DFT results

* NaHS [I4/m, #87], under biaxial strain of -1.2% in the (001) plane: G0W0+BSE refractive index at 589 nm with excitons 1.994
* Lu2SSeH2 [P-3m1, #164]: PBEsol mean electron effective mass 0.25 m_e
* PbGe3Se2Te2 [Cm]: AM05 (remark: doubtful: it includes the strain energy of another functional's geometry) formation energy -0.20 eV/atom
* calcium lead fluoride (Ca3PbF8) [Pm-3m, #221], under biaxial strain of -0.8% in the (001) plane: PBEsol lowest optical phonon at the zone centre (negative if imaginary) 105.3 cm⁻¹, mean electronic relative permittivity 2.619, long-wavelength refractive index (mean over directions) 1.618, birefringence (extraordinary less ordinary index) 0.006
* CaF2 [Pnma]: PBEsol formation energy -3.93 eV/atom; vs measured: CaF2 (fluorite, Fm-3m): formation enthalpy = -1219.6 kJ/mol (298 K)
* SnGe7Si4 [P3m1, #156]: r2SCAN formation energy 0.08 eV/atom
* K2CdSnS4 [C2], +0.8% uniaxial strain along [010]: r2SCAN (remark: without LO-TO splitting) highest zone-center phonon frequency 351 cm-1
* Cd4STe3 [R3m, #160]: HSEsol computed smallest direct gap 1.002 eV
* MgTaCu2 intermetallic [Pmmm, #47]: PBEsol density of states within about 0.2 eV of the Fermi level 0.594 states/eV per atom, mean Fermi velocity 5.641 10⁵ m/s, shear modulus (Hill average) 50.09 GPa, Young's modulus (Hill average) 131.9 GPa, Drude plasma energy (mean over directions) 6.394 eV, resistivity times mean free path, ρλ (mean over directions) 7.950 10⁻¹⁶ Ω m²
* potassium thallium oxide (KTlO) [R-3m, #166]: rev-vdW-DF2 volume 23.5 Å³/atom; vs measured: KTlO (C2/m): volume = 23.41 Å³/atom (diffraction)
* SrBaNBr [R-3m]: TASK computed band gap 2.59 eV
* YNi3ZnAl [P2/m]: HSE12s+SOC density of states within about 0.2 eV of the Fermi level 0.472 states/eV per atom
* V2NbFe intermetallic [P4/mmm, #123]: PBEsol lowest optical phonon at the zone centre (negative if imaginary) 146.7 cm⁻¹
* HfCu4Al3 [P4/mmm]: HSE06 computed band gap 0.00 eV
* In2Ga2STe3 [P3m1, #156], under biaxial strain of +3% in the (0001) plane: rVV10 energy relative to the unstrained cell 11.68 meV/atom, mean in-plane stress, positive in tension 1.852 GPa
* gallium nitride (GaN), +2.4% strain applied along the [11-20] axis: WC volume 11.9 Å³/atom; vs measured: unstrained GaN (P63mc): volume = 11.52 Å³/atom (diffraction)
* calcium molybdenum oxide (CaMo2O4) [I4_1/amd, #141]: PBEsol+DMFT largest lasting moment of a d shell in the paramagnet 1.678 μB, largest instantaneous moment of a d shell 2.191 μB
* Sc2Ag4Cu2B [I4/mmm]: r2SCAN computed band gap 0.00 eV
* Mo4C2SiGe [P-6m2, #187]: PET-OMat-S (machine-learned potential) shear modulus (Hill average) 83.07 GPa, Young's modulus (Hill average) 220.8 GPa, elastic constant C11 289.5 GPa, elastic constant C12 145.1 GPa, elastic constant C13 193.0 GPa, elastic constant C33 310.9 GPa
* SnTaNbS4O2 [Cm, #8]: revTPSS (remark: doubtful: it includes the strain energy of another functional's geometry) formation energy -1.24 eV/atom
* MgAl2Se4 [R-3m]: rev-vdW-DF2 computed smallest direct gap 1.050 eV
* In2AlAs3 [P3m1]: r2SCAN computed band gap 0.69 eV
* magnesium tin oxide (MgSnO2) [I4mm, #107], +1% biaxial strain in (100), no Poisson relaxation: HSE06+D3 lowest optical phonon at the zone centre (negative if imaginary) 216.2 cm⁻¹
* aluminum nitride (AlN), [0001], [11-20] shear strain component = +2.25%: r2SCAN energy relative to the unstrained cell 2.028 meV/atom, shear stress 2.773 GPa
* yttrium scandium sulfide (YSc3S8) [P1, #1]: r2SCAN density 3.241 g/cm³, mean distance to the nearest neighbour 2.421 Å, lattice constant a 4.764 Å, lattice constant b 7.459 Å, lattice constant c 8.145 Å, mean distance from Y to its 7 nearest neighbours 2.766 Å
* magnesium tin selenide (Mg3Sn2Se5) [R-3m, #166]: HSE06 mean electron effective mass 0.25 m_e
* Zr4PtCu intermetallic [I422, #97]: LAK density of states within about 0.2 eV of the Fermi level 0.951 states/eV per atom
* SrCaZnBiAs [Cmc2_1, #36]: r2SCAN (remark: doubtful) mean electron effective mass 0.11 m_e
* InAl3N3P [Amm2, #38]: LDA formation energy -0.80 eV/atom
* HfPtPdCu intermetallic [I-4m2, #119], +2.4% biaxial strain in (001), no Poisson relaxation: PBEsol lowest optical phonon at the zone centre (negative if imaginary) 113.2 cm⁻¹
* PbHg2ZnS4 [I-42m]: r2SCAN formation energy -0.45 eV/atom
* cinnabar-type HgSe [P3221]: PBEsol volume 25.4 Å³/atom; vs measured: HgSe (F-43m): volume = 27.98 Å³/atom (diffraction)